Calculations on ordered Hf2Al0.25Ga0.75 [P422] with SevenNet-l3i5 (machine-learned potential) yield a bulk modulus of 121 GPa.
With PET-OMat-S (machine-learned potential), we obtain for ordered Cd0.8Hg0.2Te [Imm2] a bulk modulus of 34 GPa.
Calculations on CdPbSe2 [Pmn21] with DFT-PBEsol yield a bulk modulus of 47 GPa.
Calculations on InGa2Al3P3As3 [Cm] with GFN1-xTB (tight binding) yield a bulk modulus of 62 GPa.
With MACE-MPA-0 (machine-learned potential), we obtain for Co2W2BP [Pmn21] a bulk modulus of 331 GPa.
With PET-MAD-S 1.6+D3(BJ) (machine-learned potential), we obtain for ordered Hf0.75Zr0.25SiS [I4mm] a bulk modulus of 136 GPa.
Calculations on ordered Sn0.25Si0.75 [Fmm2] with DFT (r2SCAN) yield a bulk modulus of 72 GPa.
With PET-OMAD-S (machine-learned potential), we obtain for ordered Sn0.125Si0.875 [P-43m] a bulk modulus of 80 GPa.
With rigid-ion Morse (force field), we obtain for ordered MgSn0.5Si0.5O3 [Cc] a bulk modulus of 126 GPa.
With RPBE, we obtain for c-elemental silicon a bulk modulus of 85 GPa. Measurements on it find a bulk modulus of 98 GPa (cubic diamond, 298 K).
With EAM (force field), we obtain for NiPtCu2Fe4 [Amm2] a bulk modulus of 139 GPa.
Calculations on Th4O4SeS3 [I4mm] with DFT-PBEsol yield a bulk modulus of 142 GPa.
Calculations on IrRuNa4O6 [C2] with MACE-MPA-0 (machine-learned potential) yield a bulk modulus of 88 GPa.
Calculations on Al2NiRu [P4/mmm] with DFT-PBEsol yield a bulk modulus of 192 GPa.
With DFT (LDA), we obtain for CsKNaAlH6 [F-43m] a bulk modulus of 35 GPa.
With DFT-PBEsol, we obtain for Ti4CN3 [Pm-3m] a bulk modulus of 295 GPa.
Calculations on Al2In4Se3S3 [Cm] with PET-OMat-S+D3(BJ) (machine-learned potential) yield a bulk modulus of 30 GPa.
With MACE-MPA-0 (machine-learned potential), we obtain for NbTiP2 [Imm2] a bulk modulus of 177 GPa.
With MACE-MPA-0 (machine-learned potential), we obtain for ordered Hf0.25Zr0.5Ti0.25N [R3m] a bulk modulus of 259 GPa.
Calculations on B2TaNbO8 [I-4m2] with MACE-MPA-0 (machine-learned potential) yield a bulk modulus of 238 GPa.
Calculations on ZnMg2Cd3Te6 [P31m] with SevenNet-l3i5 (machine-learned potential) yield a bulk modulus of 36 GPa.
Calculations on Sr6Ca5La3 [Pm] with PET-OMAD-S (machine-learned potential) yield a bulk modulus of 16 GPa.
With DFT-PBEsol, we obtain for B6PN5 [P31m] a bulk modulus of 319 GPa.
Calculations on ordered Zn0.5Cd0.5Rh2O4 [F-43m] with SevenNet-l3i5 (machine-learned potential) yield a bulk modulus of 163 GPa.
Calculations on Fe2Mn [P-3m1] with MEAM (force field) yield a bulk modulus of 155 GPa.
With PET-OMat-S (machine-learned potential), we obtain for MnPdNiAl [P4mm] a bulk modulus of 143 GPa.
Calculations on Al4Ga2P3Sb3 [Pm] with PET-OMat-S (machine-learned potential) yield a bulk modulus of 58 GPa.
Calculations on CuAu-ordered GaAs0.5P0.5 with DFT (r2SCAN) yield a bulk modulus of 82 GPa.
With MACE-MPA-0 (machine-learned potential), we obtain for InGaSc2O6 [Cm] a bulk modulus of 121 GPa.
With PET-OMat-S (machine-learned potential), we obtain for VWO4 [Cmmm] (remark: doubtful: it relaxed to a cell whose proportions differ from the given one's by over 8%) a bulk modulus of 211 GPa.
With PET-OMat-S+D3(BJ) (machine-learned potential), we obtain for ordered Bi2S2.5Te0.5 [C2/m] a bulk modulus of 35 GPa.
Calculations on gold [Fm-3m] with EAM (force field) yield a bulk modulus of 146 GPa. Experiment gives it a bulk modulus of 173 GPa.